Within r2SCAN, CaYAgS$_{3}$ (calcium yttrium silver sulfide) (space group C2/m, #12) is found to have a mean atomic volume of 22 Å^3/atom.

Within r2SCAN+rVV10, Rb$_{3}$Na$_{2}$I$_{3}$Cl$_{2}$ (space group I4/mmm, #139) is found to have a mean atomic volume of 40 Å^3/atom.

C$_{4}$H$_{5}$N$_{3}$O$_{5}$ (space group P$\bar{1}$, #2) was studied in r2SCAN+rVV10, where its mean atomic volume equals 9 Å^3/atom. Measurements on it find a volume of 9.84 Å³/atom (170 K, diffraction).

Cs$_{2}$Cu$_{3}$PuCl$_{12}$ (cesium copper plutonium chloride) (space group C2/m, #12) was studied in r2SCAN+U+rVV10, where its mean atomic volume equals 29 Å^3/atom.

Within r2SCAN+rVV10, RbTl$_{3}$Pa$_{2}$Se$_{6}$ (rubidium thallium protactinium selenide) (space group C2/m, #12) is found to have a mean atomic volume of 32 Å^3/atom.

Within r2SCAN+U, NaCuScCl$_{6}$ (sodium copper scandium chloride) (space group C2, #5) is found to have a mean atomic volume of 24 Å^3/atom.

Within r2SCAN+U, CeSmO$_{2}$Cl$_{2}$ (space group P4mm, #99) is found to have a mean atomic volume of 18 Å^3/atom.

Within r2SCAN, BaAuH$_{2}$ (barium gold hydride) (space group P2$_{1}$/c, #14) is found to have a mean atomic volume of 19 Å^3/atom.

Cu$_{4}$Sb (copper antimonide) (space group I4/m, #87) was studied in r2SCAN, where its mean atomic volume equals 14 Å^3/atom.

RhZn13 (space group C2/m) was studied in r2SCAN, where its mean atomic volume equals 14 Å^3/atom.

the La-Rh-Pt compound La$_{7}$Rh$_{4}$Pt (space group Cm, #8) was studied in r2SCAN, where its mean atomic volume equals 28 Å^3/atom.

Within r2SCAN+rVV10, Ca2Y4Sb3N2 (space group I4/mmm) is found to have a mean atomic volume of 25 Å^3/atom.

the Zr-Cr-Rh compound Zr$_{2}$CrRh (space group P4/mmm, #123) was studied in r2SCAN, where its mean atomic volume equals 18 Å^3/atom.

RaP$_{3}$ (radium phosphide) (space group C2/m, #12) was studied in r2SCAN+rVV10, where its mean atomic volume equals 26 Å^3/atom.

Within r2SCAN, Ag5Ga4Sn (space group C2/m) is found to have a mean atomic volume of 18 Å^3/atom.

Sr2Co2Ge2N (space group C2/m) was studied in r2SCAN, where its mean atomic volume equals 19 Å^3/atom.

Ba2CePaS6 (space group P21/c) was studied in r2SCAN+rVV10, where its mean atomic volume equals 29 Å^3/atom.

Within r2SCAN, EuVO$_{3}$Cl (space group P2$_{1}$/c, #14) is found to have a mean atomic volume of 15 Å^3/atom.

Pt5Al (space group Cmmm) was studied in r2SCAN, where its mean atomic volume equals 15 Å^3/atom.

Within r2SCAN, Sr$_{2}$YHfO$_{6}$ (strontium yttrium hafnium oxide) (space group P2$_{1}$/c, #14) is found to have a mean atomic volume of 15 Å^3/atom.

Within r2SCAN, Zr6CBi (space group R-3) is found to have a mean atomic volume of 21 Å^3/atom.

Within r2SCAN, KEuFeH$_{6}$ (potassium europium iron hydride) (space group F$\bar{4}$3m, #216) is found to have a mean atomic volume of 12 Å^3/atom.

Ca2Co2CP2 (space group C2/m) was studied in r2SCAN, where its mean atomic volume equals 16 Å^3/atom.

Ca$_{2}$ZrSnN$_{4}$ (calcium zirconium tin nitride) (space group P2/m, #10) was studied in r2SCAN, where its mean atomic volume equals 13 Å^3/atom.

La2GaTe (space group P4/mmm) was studied in r2SCAN+rVV10, where its mean atomic volume equals 32 Å^3/atom.

the La-Au-Zn compound La$_{8}$Au$_{2}$Zn (space group C2/m, #12) was studied in r2SCAN, where its mean atomic volume equals 31 Å^3/atom.

Fr$_{4}$NaCd$_{3}$F$_{12}$ (francium sodium cadmium fluoride) (space group Im$\bar{3}$m, #229) was studied in r2SCAN, where its mean atomic volume equals 18 Å^3/atom.

Within r2SCAN, the Mg-Hf-Zn compound Mg$_{2}$Hf$_{3}$Zn$_{2}$ (space group Cmmm, #65) is found to have a mean atomic volume of 20 Å^3/atom.

Within r2SCAN, Y$_{3}$FeGa$_{3}$Ge$_{2}$ (yttrium iron gallium germanide) (space group P$\bar{6}$2m, #189) is found to have a mean atomic volume of 19 Å^3/atom.

Ba9Pb3N2 (space group P-3m1) was studied in r2SCAN, where its mean atomic volume equals 37 Å^3/atom.

Eu$_{2}$As$_{6}$O$_{11}$ (space group P1, #1) was studied in r2SCAN, where its mean atomic volume equals 16 Å^3/atom.

Cs$_{3}$TlMn$_{2}$I$_{8}$ (cesium thallium manganese iodide) (space group P$\bar{3}$m1, #164) was studied in r2SCAN+U+rVV10, where its mean atomic volume equals 48 Å^3/atom.